Formula & Symmetry & System & Functional & Remark & Result & lab value \\
\hline
LiZn2AlO4 & I-42m & - & PBEsol & - & Debye temperature Θ$_D$ from the average sound velocity 494.6 K & - \\
Zn$_4$TeSe$_3$ & #8 & - & HSE06 & - & calculated band gap 2.01 eV & - \\
Cu4Hg2SiGeS8 & Pm & - & r²SCAN & - & calculated direct gap E$_g$,dir 0.549 eV & - \\
scheelite-type ZrGeO$_4$ & - & +1.6% biaxial strain in the (100) plane, other dimensions held & HSE06 & - & lowest zone-center optical phonon frequency (negative if imaginary) 164.8 cm^-1 & - \\
HgCdSr$_4$P$_2$As$_2$ & #6 & - & PBEsol & - & B$_0$ 36 GPa & - \\
cesium copper phosphide CsCu$_4$P$_3$ & #166 & - & PBEsol & - & formation enthalpy -0.13 eV atom⁻¹ & - \\
AgNiCu2 & Pmm2 & - & HSE06 & - & calculated band gap 0.00 eV & - \\
cadmium tin oxide CdSnO$_3$ & #167 & - & r²SCAN & - & formation enthalpy -1.62 eV atom⁻¹ & - \\
sodium nickel oxide NaNiO$_2$ & #14 & - & r2SCAN+rVV10 & - & magnetic moment 0.25 Bohr magnetons per atom & - \\
calcium palladium aluminum silicide CaPdAlSi$_2$ & #119 & +3.6% biaxial strain in the (100) plane & r2SCAN+SOC & - & calculated band gap 0.00 eV & - \\
Hg$_2$Cd$_3$SeTe$_4$ & #119 & - & PET-OMat-S+D3(BJ) (machine-learned potential) & - & formation enthalpy -0.25 eV atom⁻¹ & - \\
sodium lithium selenide NaLiSe & #129 & - & PBEsol & - & B$_0$ 32 GPa & - \\
lutetium indium selenide LuInSe$_2$ & #166 & - & PBEsol & - & B$_0$ 44 GPa & - \\
Sc$_3$NiCu$_2$ intermetallic & #65 & +3% biaxial strain in the (001) plane & r²SCAN & without LO-TO splitting & highest optical phonon frequency at Γ 223 cm^-1 & - \\
potassium thorium gold telluride K$_2$ThAu$_2$Te$_4$ & #12 & - & r²SCAN & without LO-TO splitting & highest optical phonon frequency at Γ 149 cm^-1 & - \\
PtPdSrBaH$_8$ & #8 & - & r²SCAN & - & orientationally averaged effective hole mass (harmonic average) 0.732 mₑ; highest Γ-point phonon frequency of the simulation cell 2134 cm^-1; formation energy referenced to the C2/m phases of Ba$_2$PdPtH$_8$ and Sr$_2$PdPtH$_8$ 2.134 meV per atom & - \\
silver cadmium indium sulfide AgCd$_2$InS$_4$ & #121 & -4.5% biaxial strain in the (001) plane, other dimensions held & PET-OMat-S (machine-learned potential) & without LO-TO splitting & highest optical phonon frequency at Γ 333 cm^-1 & - \\
Mn$_2$Fe$_3$ intermetallic & #69 & - & PET-OMat-S (machine-learned potential) & - & B$_0$ 151 GPa & Mn2Fe3 (alloy, Fm-3m): bulk modulus 123 GPa (293 K, ultrasonic pulse-echo overlap) \\
Ta3Ir6CuAu2 & Immm & - & PBEsol & - & formation enthalpy -0.36 eV atom⁻¹ & - \\
Sc$_5$In intermetallic & #189 & - & r²SCAN & - & density of states within about 0.2 eV of the Fermi energy 1.657 states/eV per atom; ħω_p (directional average) 2.401 eV; bare in-plane plasma frequency ω$_p$,ab 1.956 eV; c-axis unscreened plasma energy 3.106 eV; direction-averaged ρλ 17.73 10⁻¹⁶ Ω m²; basal-plane ρλ 31.85 10⁻¹⁶ Ω m² & - \\
In$_5$NP$_2$As$_2$ & #160 & -0.8% biaxial strain in the (0001) plane & r2SCAN+SOC & - & strain energy per atom 1.373 meV per atom; average in-plane normal stress (+ tensile, − compressive) -1.123 GPa & - \\
calcium magnesium telluride CaMg$_2$Te$_3$ & #71 & - & HSE06 & - & volume 28.2 Å³/atom & - \\
gallium lead oxide GaPbO$_3$ & #162 & on the lattice of AlPbO3 & HSE06 & - & calculated direct gap E$_g$,dir 1.543 eV & - \\
Na2Se5 & C2/m & - & PBEsol & - & lowest zone-center optical phonon frequency (negative if imaginary) 35.46 cm^-1 & - \\